Compound & Space group & Method & Result & measured \\
\hline
La5AgS8 & I-4 & HSE06 & calculated least direct gap 2.81 eV; calculated band gap with spin-orbit coupling 2.43 eV & - \\
BaCuScS3 & Cmcm & HSE06 & calculated least direct gap 2.00 eV; calculated band gap with spin-orbit coupling 1.76 eV & optical gap = 2.06 eV (at an unstated temperature, by diffuse reflectance, on a powder), band gap = 2.06 eV (powder, diffuse reflection spectroscopy) \\
cubic Ca3PCl3 & - & HSE06 & calculated least direct gap 2.75 eV & - \\
YPtSb & F-43m & HSE06 & calculated least direct gap 0.79 eV & band gap = 0.16 eV (high-temperature resistivity) \\
CuP2 & P2_1/c & HSE06 & calculated least direct gap 1.55 eV & - \\
orthorhombic BiSbSe3 & Pnma & HSE06 & calculated least direct gap 1.41 eV & - \\
LiAgF2 & R-3m & HSE06 & calculated least direct gap 4.99 eV & - \\
CrWO4 & Cmmm & r²SCAN & calculated least direct gap 0.15 eV & - \\
ZnAlSbTe & R3m & HSE06 & calculated least direct gap 2.05 eV & - \\
Hg3BeSe4 & I-42m & HSE06 & calculated least direct gap 0.80 eV & - \\
MgPt3O6 & Cmmm & HSE06 & calculated least direct gap 1.37 eV; calculated band gap with spin-orbit coupling 1.23 eV & - \\
TlCrO3 & Pnma & HSE06 & calculated least direct gap 1.87 eV; density 9.24 g/cm³; energy above competing phases 36 meV/atom & - \\
CsMgI3 & P63/mmc & HSE06 & calculated least direct gap 4.18 eV & band gap = 4.8 eV (CsNiCl3 type, approximate value) \\
Bi2Mg4O9 & P-3c1 & HSE06 & calculated least direct gap 3.03 eV; density 6.40 g/cm³; energy above competing phases 20 meV/atom & - \\
cubic antiperovskite Sr3SbN & - & HSE06 & calculated least direct gap 0.95 eV & band gap = 1.15 eV (powder, diffuse reflectance) \\
K6MgTe4 & P63mc & HSE06 & calculated least direct gap 2.73 eV & - \\